Calculated properties

PBEsol run on CoPdSi2 [P2_1, No. 4] finished: shortest distance from Co to its first shell of neighbours = 2.344 Å, longest distance from Co to its first shell of neighbours = 2.873 Å
vdW-DF-C09 run on LiCo3O6 [C2/m] finished: largest spin moment on one atom = 0.536 μB
PBE run on Si-XII finished: volume = 18.3 Å³/atom; vs measured: Si (Fd-3m): volume 20.02 Å³/atom (298 K, diffraction)
SevenNet-0 (machine-learned potential) run on Mg4SnSiO8 [F-43m, No. 216], under biaxial strain of -0.8% in the (001) plane finished: volume = 10.6 Å³/atom
PBE run on GaMn [Pm-3m, No. 221] (remark: not the ground state) finished: net moment = 0.00 μB/atom
MACE-MPA-0 (machine-learned potential) run on MnCo2Pd5 [Pm, No. 6] finished: bulk modulus = 154 GPa
PET-OMat-S+D3(BJ) (machine-learned potential) run on WMoS3Te [P3m1, No. 156], under biaxial strain of +3% in the (0001) plane (remark: without LO-TO splitting) finished: top optical phonon = 434 cm-1
GFN1-xTB (tight binding) run on Ga6P4AsSb [Cm] (remark: without LO-TO splitting) finished: top optical phonon = 324 cm-1
r2SCAN run on ordered Ge0.25Si0.75O2 [Immm, No. 71] finished: volume = 8.2 Å³/atom
LDA run on FeGa3 [P4_2/mnm, No. 136], under biaxial strain of -1.2% in the (001) plane finished: mean electron mass = 0.87 m_e
PBEsol run on AgCuO [Cmcm, No. 63], under biaxial strain of -1.5% in the (100) plane finished: hole mass (harmonic mean over directions) = 0.930 m_e, energy relative to the unstrained cell = 2.106 meV/atom, mean in-plane stress, positive in tension = -1.611 GPa
PBEsol run on Hf3Zr2CN4 [R3m, No. 160], under biaxial strain of -1% in the (10-10) plane finished: volume = 11.6 Å³/atom